Task: estimate the LDA result for W on the Ta site (WTa) in Ta2O5 (tantalum oxide) (Cmmm, orthorhombic) (1 in 8) (remark: doubtful).
Answer: substitution energy E_sub 2.99 eV

Q: What does PBE+D3 give for Si3GeSn2 (P3m1) (remark: doubtful: it includes the strain energy of another functional's geometry)?
A: The formation energy per atom is 0.15 eV per atom.

Q: What does LDA give for Sb on the Se site (SbSe) (site 2 of 6) in MgCd4ZnSe6 (magnesium cadmium zinc selenide) (Pm, monoclinic) (1 in 12)?
A: The a is 7.273 Å, the unit-cell parameter b is 4.163 Å, the c lattice constant is 10.45 Å, the ⟨d⟩ from the doped site to its 4 NNs is 2.703 Å and the ΔV/V (per-atom volumes) is 1.461 %.

Q: What does LDA give for ordered Sn0.5Ge0.5 (10-10) (P6_3mc, hexagonal) (7.5 Å film, hydrogen-capped)?
A: The EA is 3.94 eV.

Task: estimate the PBE result for HgGeSe2 (100) (Pmn2_1, orthorhombic) (3.9 Å film) (remark: doubtful: it includes the strain energy of another functional's geometry).
Answer: specific surface energy 0.08 J/m²

Task: estimate the r²SCAN result for ordered In0.5Al0.5P (11-20) (R3m, rhombohedral) (4.0 Å film).
Answer: IP 5.98 eV

Q: What does PBE+D3(BJ) give for the (110) facet of InP (indium phosphide) (10.5 Å film)?
A: The IP is 5.19 eV.
When it is measured, the ionisation energy is 5.85 eV ((110) face, photoemission).

Task: estimate the PBEsol result for Se2SiO6 (P2_1/c, monoclinic).
Answer: hole effective mass (harmonic mean over directions) 2.586 m0

Task: estimate the PBE result for the (010) facet of Pt3Ge (platinum germanide) (C2/m, monoclinic) (7.8 Å film).
Answer: specific surface energy 1.91 J/m²

Q: What does HSE06 give for Ga3Al4P7 (gallium aluminum phosphide) (R3m, rhombohedral)?
A: The computed widest band gap in the vicinity of the Fermi level is 2.244 eV and the computed energy of the lowest unoccupied state relative to the highest occupied state is 2.244 eV.

Q: What does PET-MAD-S 1.6 (machine-learned potential) give for Ge2Sb2S2Te3 (Cm, monoclinic)?
A: The atomic volume is 30.1 Å³ per atom.

Q: What does PBE give for HgAs2O6 (P-31m, trigonal)?
A: The formation energy per atom is -0.97 eV per atom.

Q: What does PBE give for the (11-20) facet of AgBiS2 (silver bismuth sulfide) (R-3m, rhombohedral) (4.0 Å film)?
A: The computed direct gap Eg,dir is 1.424 eV.

Task: estimate the LDA result for ordered InSe0.5S0.5 (P-6m2, hexagonal).
Answer: computed widest band gap in the vicinity of the Fermi level 0.277 eV and computed energy of the lowest unoccupied state relative to the highest occupied state 0.277 eV

Task: estimate the PBEsol result for the (100) surface of GaAl3N4 (Pmn21) (4.7 Å film).
Answer: IP 5.48 eV

Q: What does MACE-MPA-0+D3(BJ) (machine-learned potential) give for Sc3GaO6 (scandium gallium oxide) (R3, rhombohedral)?
A: The formation energy per atom is -3.24 eV per atom.

Q: What does PBE+D3(BJ) give for a sheet of TaSnSe4 (P2/m) (2 layers)?
A: The E_vac − EF is 5.35 eV.

Q: What does r²SCAN+rVV10 give for TaWS3Te (P3m1, trigonal) (remark: doubtful: it includes the strain energy of another functional's geometry)?
A: The formation energy per atom is -0.86 eV per atom.

Task: estimate the LDA result for ordered Mg0.5Zn0.5Se (11-20) (P3m1, trigonal) (10.2 Å film) (remark: doubtful: it includes the strain energy of another functional's geometry).
Answer: specific surface energy 0.52 J/m²

Q: What does PBE+D3(BJ) give for a 2D form of MoSeTe (P2_1/m, monoclinic) (1 layer)?
A: The density of states within about 0.2 eV of the Fermi energy is 0.323 states/eV per atom.

Q: What does PBE give for a neutral N vacancy (VN) (site 2 of 2) in Al8C3N4 (R-3m, rhombohedral) (45-atom cell, from the pure elements) (remark: doubtful: it includes the strain energy of another functional's geometry)?
A: The formation energy E_f is 4.50 eV.

Q: What does r²SCAN give for the (111) surface of diamond-cubic Ge (Fd-3m) (10.0 Å film, hydrogen-capped)?
A: The EA is 4.07 eV.

Task: estimate the rev-vdW-DF2 result for a 2D form of ordered Hf0.5Ti0.5NCl (P2_1/m, monoclinic) (1 layer).
Answer: EA 5.43 eV

Task: estimate the PW91 result for beta-MoSi2 (0001) (P6_222, hexagonal) (13.1 Å film).
Answer: computed energy gap 0.00 eV

Q: What does LDA give for Br substituting for S (site 1 of 3) in Pb4SnS5 (R-3m) (6.67% Br)?
A: The computed energy of the lowest unoccupied state relative to the highest occupied state is 0.000 eV.

Task: estimate the PBEsol result for Ga2LaYO6 (R32).
Answer: formation energy per atom -2.75 eV per atom

Task: estimate the PBE+D3(BJ) result for a neutral As interstitial in PdAs2 (I4/mmm) (27-atom cell).
Answer: density of states within about 0.4 eV of the Fermi energy 0.400 states/eV per atom

Task: estimate the rev-vdW-DF2 result for a 2D form of ordered InTe0.5Se0.5 (P6_3mc, hexagonal) (2 layers).
Answer: hole effective mass (harmonic mean over directions) 1.785 m0

Task: estimate the PBE result for a neutral Al vacancy (VAl) (site 1 of 4) in Al4HfZrC5 (aluminum hafnium zirconium carbide) (R3m, rhombohedral) (33-atom cell).
Answer: average outward breathing displacement of the defect's nearest neighbours 0.038 Å and maximum displacement of a host atom from its unrelaxed position 0.138 Å

Task: estimate the PBE result for the (100) facet of YB4 (yttrium boride) (P4/mbm, tetragonal) (14.2 Å film).
Answer: average nearest-neighbor distance 1.880 Å, slab thickness between the outermost nuclei 13.17 Å and min. internuclear distance 1.629 Å

Task: estimate the HSE06@PBE result for Ge2N2O (110) (Cmc2_1, orthorhombic) (9.8 Å film).
Answer: EA 4.17 eV

Q: What does PBEsol give for ordered Si0.5Ge0.375Sn0.125 (Pm, monoclinic)?
A: The a is 6.587 Å, the unit-cell parameter b is 3.982 Å, the c lattice constant is 6.913 Å, the crystal density is 4.112 g/cm³, the average nearest-neighbor distance is 2.408 Å and the ∠(a, c) of the conventional cell is 90.08 degrees.